First-principles data

| Crystal | Symmetry | System | Method | Remark | Result | expt. |
|---|---|---|---|---|---|---|
| HfFeB | P-62m | - | r2SCAN | - | computed band gap 0.0 eV | - |
| hexagonal BaTiO3 | P63/mmc | - | SevenNet-0+D3(BJ) (machine-learned potential) | - | volume 13 Å³ per atom | volume = 13.21 Å³/atom (296 K, diffraction) |
| TiHf2O6 | C222 | [100]–[010] shear strain: +3.6% | HSEsol | doubtful: it includes the strain energy of another functional's geometry | energy relative to the unstrained cell 1.734 meV/atom | - |
| ordered W0.5Mo0.5O3 | P2_1/m | +2% (001) biaxial strain | WC | - | hole mass (harmonic mean over directions) 1.781 m_e | - |
| defect chalcopyrite ZnAl2Se4 | - | -1% uniaxial strain parallel to [001] | r2SCAN | - | lowest optical phonon at the zone centre (negative if imaginary) 85.48 cm⁻¹ | - |
| MnCoNi6 | P4/mmm | +3% uniaxial strain parallel to [001] | PET-OMat-S (machine-learned potential) | - | volume 11 Å³ per atom | - |
| ZrSn3S8 | R-3m | - | MACE-MPA-0 (machine-learned potential) | - | shear modulus (Hill average) 22.47 GPa; Young's modulus (Hill average) 56.05 GPa; elastic constant C11 72.91 GPa; elastic constant C12 22.79 GPa; elastic constant C13 16.13 GPa; elastic constant C33 76.38 GPa | - |
| CdZn2S3 | P3m1 | at the lattice parameters of CdZn2Se3 | LDA | - | bulk modulus 38 GPa | - |
| HfNb2VC4 | R3m | +0.5% (0001) biaxial strain | PBE | - | volume 11 Å³ per atom | - |
| Ca2ScTaO6 | P4/mmm | - | PBE | - | formation energy -3.0 eV per atom | - |
| ordered In0.5Ga0.5P | P3m1 | -4.5% (0001) biaxial strain | GFN1-xTB (tight binding) | - | volume 23 Å³ per atom | - |
| ordered NiGe0.5Si0.5 | Pmn2_1 | - | SevenNet-0 (machine-learned potential) | - | lowest optical phonon at the zone centre (negative if imaginary) 91.68 cm⁻¹ | - |
| EuCo2Si2 | I4/mmm | - | PBE | - | volume 15 Å³ per atom | - |
| LiY3Pd2Zn2 | R-3m | - | SevenNet-0 (machine-learned potential) | - | shear modulus (Hill average) 8.04 GPa; Young's modulus (Hill average) 23.05 GPa; elastic constant C11 71.43 GPa; elastic constant C12 63.39 GPa; elastic constant C13 48.24 GPa; elastic constant C33 65.16 GPa | - |
| PbSnSeTe | P4/mmm | -3% biaxial strain parallel to (001), zero out-of-plane strain | PBE | - | energy relative to the unstrained cell 23.99 meV/atom; mean in-plane stress, positive in tension -4.344 GPa | - |
| Zn2As2O7 | C2/m | +1.5% (100) biaxial strain | PBE | - | longest distance from O to its first shell of neighbours 1.747 Å; strain normal to the (100) plane -1.652 % | - |
| zinc-blende HgO | - | - | LDA | doubtful: it includes the strain energy of another functional's geometry | formation energy -0.4 eV per atom | HgO (Pnma): formation enthalpy = -90.79 kJ/mol (298 K) |
| WTe2 | - | sheet | CHGNet 0.3.0 (machine-learned potential) | - | mean in-plane Young's modulus of the sheet 32.96 N/m | - |
| SrCaVO4 | I4mm | -2.4% uniaxial strain parallel to [001] | PBEsol | - | lattice constant a 3.767 Å; lattice constant c 11.97 Å; density 4.744 g/cm³; mean distance to the nearest neighbour 2.021 Å; shortest distance from Sr to its first shell of neighbours 2.323 Å; longest distance from Sr to its first shell of neighbours 2.674 Å | - |
| θ-Al2O3 | C2/m | - | CHGNet 0.3.0 (machine-learned potential) | - | shear modulus (Hill average) 74.31 GPa; Young's modulus (Hill average) 193.8 GPa; Poisson's ratio (Hill average) 0.304; longitudinal speed of sound in a polycrystal 8.681 km/s; transverse speed of sound in a polycrystal 4.605 km/s; elastic Debye temperature 719.3 K | Al2O3 (alumina): Poisson's ratio = 0.22 (298 K); Al2O3 (phase not stated): Young's modulus = 386 GPa (ceramic, 99.9% alumina), longitudinal speed of sound = 11.1 km/s, transverse speed of sound = 6.4 km/s, Debye temperature = 1030 K; Al2O3 (α (corundum), R-3c): shear modulus = 159 GPa (ceramic, 99.9% pure) |
| HfMoN2 | P-6m2 | -1% uniaxial strain parallel to [1-100] | PBE | - | lattice constant a 2.938 Å; lattice constant c 5.834 Å; density 11.44 g/cm³; mean distance to the nearest neighbour 2.201 Å; shortest distance from N to its first shell of neighbours 2.165 Å; longest distance from N to its first shell of neighbours 2.317 Å | - |
| ordered Hf0.5Ti0.5S2 | P3m1 | - | PET-OMat-S+D3(BJ) (machine-learned potential) | - | bulk modulus 41 GPa | - |
| Sc2PbZrO6 | P4/mmm | - | SevenNet-0 (machine-learned potential) | - | formation energy -2.5 eV per atom | - |
| Al3B5N8 | Pm | pressure: 2 GPa | PBE+D3(BJ) | doubtful | hole mass (harmonic mean over directions) 1.131 m_e | - |